Computed values

formula & symmetry & observed & functional & result \\
\hline
Sc$_2$O$_3$ & R-3c, rhombohedral & Sc2O3 (Ia-3): cohesive energy 7.03 eV per atom (with the zero-point motion left in, extrapolated to 0 K, from enthalpies of formation and atomisation); Sc2O3 (body-centred cubic, Ia-3): density 3.864 g/cm³ & r2SCAN+rVV10 & theoretical density 3.95 g/cm3; formation energy with respect to competing phases 35 meV atom⁻¹; crystal binding energy relative to isolated atoms 7.27 eV per atom \\
MgPd2Ag & P4/mmm & - & r2SCAN meta-GGA & formation energy with respect to competing phases 13 meV atom⁻¹; Fermi-level density of states 0.20 per eV per atom \\
Na2LuScO4 & P2/m & - & HSE06 hybrid DFT & V/N 12.4 A^3/atom \\
La$_2$HgO$_2$Se$_2$ & P4$_2$/nmc, tetragonal & - & r2SCAN meta-GGA & static k value 23.5 \\
Na3PO4 & Pmn21 & - & r2SCAN meta-GGA & net magnetization 0.00 μ_B/atom \\
Li$_2$TlGe & Fm-3m, cubic & - & r2SCAN meta-GGA & net magnetization 0.00 μ_B/atom \\
In2NbS2 & R3m & - & r2SCAN meta-GGA & formation energy per atom -0.84 eV per atom \\
BaRh2 & Fd-3m & - & r2SCAN meta-GGA & net transport spin polarization along the majority-spin direction 31 %; lowest Drude plasma frequency in any crystal direction 4.03 eV; largest principal plasma frequency 4.03 eV; bulk resistivity times mean free path, ρ$_{0λ}$ 14.4 10⁻¹⁶ Ω m²; ρ$_{0λ}$ along the optimal transport axis 14.4 10⁻¹⁶ Ω m²; resistivity times electron mean free path along the axis where the product is largest 14.4 10⁻¹⁶ Ω m² \\
Mg$_5$In & R32, rhombohedral & - & r2SCAN meta-GGA & net magnetization 0.00 μ_B/atom \\
ScFeCoSi$_2$ & I-4m2, tetragonal & - & r2SCAN meta-GGA & net magnetization 0.00 μ_B/atom \\
CsHfIO$_6$ & Imma, orthorhombic & - & r2SCAN meta-GGA & theoretical minimum direct energy gap 1.71 eV \\
K$_3$BC$_2$N$_2$ & Imm2, orthorhombic & - & PBEsol, harmonic & lowest zone-centre optic phonon wavenumber calculated with PBEsol (negative when imaginary) 62 cm-1; highest zone-centre vibrational frequency in PBEsol neglecting LO–TO splitting 1879 cm-1; lowest cell-doubling zone-boundary phonon frequency from PBEsol (imaginary frequencies given as negative) -5 cm-1; most negative phonon frequency (PBEsol, 0 if no imaginary modes) -18 cm-1; highest phonon frequency calculated with PBEsol 1923 cm-1 \\
antifluorite Be$_2$B & Fm-3m, cubic & - & r2SCAN, for the best-conducting or the mean polarisation & lowest plasmon energy (best-conducting or mean polarization) 3.89 eV \\
RaSrHf$_2$O$_6$ & Cmmm, orthorhombic & - & r2SCAN meta-GGA & theoretical E$_{gap}$ 4.35 eV \\
K$_4$Po$_3$ & R-3m, rhombohedral & - & PBEsol, on the structure from r2SCAN+rVV10, of the electrons alone, at long wavelengths & index of refraction (GGA-PBEsol) 2.294; PBEsol-calculated refractive-index anisotropy Δn 0.847 \\
cubic SrMoO$_3$ & Pm-3m, cubic & formation enthalpy -306 kcal/mol (298 K) & r2SCAN meta-GGA & formation energy per atom -2.64 eV per atom \\
Pr$_2$Rh$_3$Ge & R-3m, rhombohedral & - & r2SCAN+rVV10 & formation energy per atom -0.82 eV per atom \\
Cs$_2$TeSe$_2$S$_2$ & C2/m, monoclinic & - & r2SCAN+rVV10 & formation energy with respect to competing phases 9 meV atom⁻¹ \\
PtPS & P2$_1$/c, monoclinic & - & HSE06 hybrid DFT & theoretical E$_{gap}$ 1.51 eV \\
beta-NaFeO2-type LiGaSe$_2$ & - & band gap 3.34 eV (single crystal, 298 K) & DD-RSH-CAM with spin-orbit coupling & theoretical E$_{gap}$ 3.82 eV \\
Sc$_2$Ti$_2$ON$_3$ & R-3m, rhombohedral & - & DFT (PBEsol) & ρ$_{el}$-ph (T = 300 K, lowest-resistivity direction) 18.77 μΩ·cm; ratio of the resistivity along the least conductive direction to that along the most conductive 1.70; resistivity of a square wire of width 8 nm at 300 K 27.2 μΩ·cm \\
NbCrSi & P-62m & - & PBE, from the Fermi surface & average Drude plasma frequency 1.90 eV \\
Pt$_2$CuZn & Fm-3m, cubic & - & r2SCAN meta-GGA & line resistivity at 8 nm linewidth and 300 K (square cross-section, r2SCAN) 29.3 μΩ·cm \\
La$_2$W$_3$O$_{12}$ & C2/c, monoclinic & - & r2SCAN meta-GGA & V/N 15.2 A^3/atom \\
Cd$_2$ZnTe$_3$ & Cc, monoclinic & - & r2SCAN+rVV10 & V/N 32.3 A^3/atom \\
YGa3 & Pm-3m & - & r2SCAN, from the optical spectrum & free-carrier plasma frequency ω$_p$ 7.17 eV \\
TmAu$_3$ & Pmmn, orthorhombic & - & r2SCAN meta-GGA & theoretical density 16.48 g/cm3; formation energy with respect to competing phases -14 meV atom⁻¹; Fermi-level density of states 0.31 per eV per atom \\
TiNbTlC & P-6m2, hexagonal & - & DFT (PBEsol) & theoretical density 9.74 g/cm3; Fermi-level density of states 0.34 per eV per atom \\
AgInSiSe$_4$ & I-4, tetragonal & - & r2SCAN meta-GGA & V/N 27.6 A^3/atom \\
LaZrOS$_2$ & Pnma, orthorhombic & - & r2SCAN+rVV10 & V/N 19.1 A^3/atom \\
VNiPt & Imm2, orthorhombic & - & r2SCAN meta-GGA & net magnetization 0.00 μ_B/atom \\
Tl$_2$CO$_3$ & C2/m, monoclinic & - & HSE06 hybrid DFT & theoretical E$_{gap}$ 4.31 eV \\